First-principles data

## CaFe2Si2 (I4/mmm), -2% uniaxial strain along [100]
PET-OMat-S (machine-learned potential) results
remark: without LO-TO splitting
highest Γ-point phonon frequency: 401 cm⁻¹

## Al8P3As4Sb (Pm)
rMS-RPBEl results
formation energy from the elements: -0.51 eV per atom

## SnGe (P-6m2)
HISS results
calculated band gap: 0.27 eV

## Cr3Si-type Ti3Hg
DFT-PBEsol results
calculated band gap: 0.00 eV

## hexagonal cadmium selenide, shear strain of +1.12% between the [1-100] and [0001] directions
DFT-r2SCAN results
lowest Γ-point phonon frequency excluding acoustic modes (imaginary reported as negative): 33.97 cm⁻¹
direction-averaged lattice contribution to the thermal conductivity at room temperature: 7.450 W/m-K
lattice thermal conductivity in the c direction at room temperature: 7.636 W/m-K
average κL at room temperature (isotopically pure): 7.624 W/m-K
measured: CdSe (hexagonal, P63mc): thermal conductivity = 6.9 W/(m K) (single crystal, along c, undoped); unstrained CdSe (wurtzite, P63mc): thermal conductivity = 0.09 W/(cm K) (300 K)

## ZrMoSi2 (P2_1/m)
DFT-PBEsol results
bulk elastic modulus: 180 GPa

## RbCd2BO3Br2 (R32)
DFT-r2SCAN results
remark: doubtful: two programs disagree under PBEsol
birefringence (ne − no): 0.037

## Mn6N (P-31m), -1.6% isotropic strain within the (0001) plane
DFT-r2SCAN results
lattice strain perpendicular to the (0001) planes: 1.421 %

## Ti2Cr (Cmcm), -1% isotropic strain within the (001) plane
DFT-r2SCAN results
calculated band gap: 0.00 eV

## rutile SnO2 (P42/mnm), +1.5% shear strain between [001] and [110]
HSEsol results
calculated smallest valence-to-conduction band gap at the same k-point: 2.673 eV
measured: SnO2 (P42/mnm): band gap = 3.6 eV (n-type)

## Li2MgHgF6 (R3), under uniaxial strain of +3% in the [0001] direction
DFT-r2SCAN results
a-axis length: 5.197 angstrom
unit-cell edge length c: 14.46 angstrom
ρ: 5.198 g cm⁻³
mean nearest-neighbour distance: 1.961 angstrom
shortest center-to-vertex distance in the Hg coordination polyhedron: 2.236 angstrom
first-shell Hg bond distance (max.): 2.404 angstrom

## SnPtGe (F-43m)
DFT-PBEsol results
electronic DOS in a window of about ±0.2 eV centered on the Fermi energy: 0.386 states/eV per atom
avg. Fermi velocity vF: 8.084 10⁵ m/s
Voigt–Reuss–Hill shear modulus: 17.42 GPa
Hill Young's modulus EH: 49.79 GPa
elastic stiffness coefficient c11: 150.0 GPa
elastic stiffness coefficient c12: 100.7 GPa

## NbPdSi (I4mm)
r2SCAN+SOC results
electronic DOS in a window of about ±0.2 eV centered on the Fermi energy: 0.515 states/eV per atom
avg. Fermi velocity vF: 3.831 10⁵ m/s

## BaMnGe (P4/nmm)
DFT-r2SCAN results
remark: doubtful: this method may have relaxed the cell to another structure than the given one
volume: 32.1 Å³ per atom
measured: volume = 26.93 Å³/atom (diffraction)

## Sn3Si5GeC3 (Cm), -1.5% isotropic strain within the (001) plane
DFT-PBEsol results
remark: without LO-TO splitting
highest Γ-point phonon frequency: 716 cm⁻¹

## LaZrB4 (P6/mmm)
DFT-r2SCAN results
calculated band gap: 0.00 eV

## RuAsP (Pmn21)
BEEF-vdW results
me*: 0.74 m_e

## InAl2BP4 (R3m), in the unit cell of InAl2BAs4
DFT-r2SCAN results
calculated band gap: 0.35 eV

## Ca2RhCuGa (Imm2)
PET-OMat-S (machine-learned potential) results
lowest Γ-point phonon frequency excluding acoustic modes (imaginary reported as negative): 105.3 cm⁻¹

## MnP-type nickel germanide, -3% biaxial (001) strain at constant perpendicular cell length
DFT-r2SCAN results
electronic DOS in a window of about ±0.2 eV centered on the Fermi energy: 0.298 states/eV per atom
strain energy per atom: 29.36 meV atom⁻¹
direction-averaged in-plane stress σip (positive for tension): -12.79 GPa

## Zr2NiIn (P4/mmm)
DFT-HSE06 results
bulk elastic modulus: 117 GPa

## NbPd6Zn (P4/mmm)
DFT-r2SCAN results
ρ: 11.10 g cm⁻³
mean nearest-neighbour distance: 2.750 angstrom
a-axis length: 3.927 angstrom
unit-cell edge length c: 7.733 angstrom
average nearest-neighbor distance at the 12-coordinate Nb site: 2.756 angstrom

## Cu2HgGeS2Se2 (C2)
PET-OMat-S+D3(BJ) (machine-learned potential) results
volume: 21.2 Å³ per atom

## TaPt2SSe5 (P3m1), at 2 GPa
rVV10 results
lowest Γ-point phonon frequency excluding acoustic modes (imaginary reported as negative): 27.44 cm⁻¹